DFT results

| Crystal | Symmetry | Method | Atomic volume [Å³ per atom] | experiment |
|---|---|---|---|---|
| NiMn2F6 | C2/m | r2SCAN+U | 11.6 | - |
| Cs2LiYBi2 | Ibam | r2SCAN+rVV10 | 40.8 | - |
| rhombohedral V2Ni2BaO8 | R-3, #148 | r2SCAN+rVV10 | 12.3 | volume 12.55 Å³/atom (diffraction) |
| Ni2CoSi | I4/mmm | r²SCAN | 10.6 | - |
| rhombohedral Mo2InKO8 | R-3, #148 | r²SCAN | 15.9 | Mo2InKO8 (Pnma): volume 15.81 Å³/atom (diffraction) |
| hexagonal PtLaAs | P-6m2, #187 | r²SCAN | 22.6 | - |
| cubic BiCs2IO6 | Fm-3m, #225 | r2SCAN+rVV10 | 15.9 | - |
| rhombohedral AgSbSe2 | R-3m, #166 | HSEsol | 22.9 | - |
| NdMg2Pt3Ga3 | Amm2 | r²SCAN | 18.3 | - |
| Rb2CrTiCl6 | C2/c | r2SCAN+U+rVV10 | 26.2 | - |
| rhombohedral HgCs4As2 | R-3m, #166 | r2SCAN+rVV10 | 46.3 | - |
| triclinic BeSbF5 | P1, #1 | r2SCAN+rVV10 | 13.6 | - |
| Cs2NbOCl5 | I4mm | r2SCANh | 30.5 | - |
| KOH·4H2O | P1 | r2SCAN+rVV10 | 8.2 | KH9O5 (P21/c): volume 9.34 Å³/atom (diffraction) |
| KCrUO6 | P21/c | r2SCAN+U | 15.6 | volume 15.29 Å³/atom (293 K, diffraction) |
| monoclinic MoVLiO6 | Cm, #8 | GGA-PBE | 12.3 | - |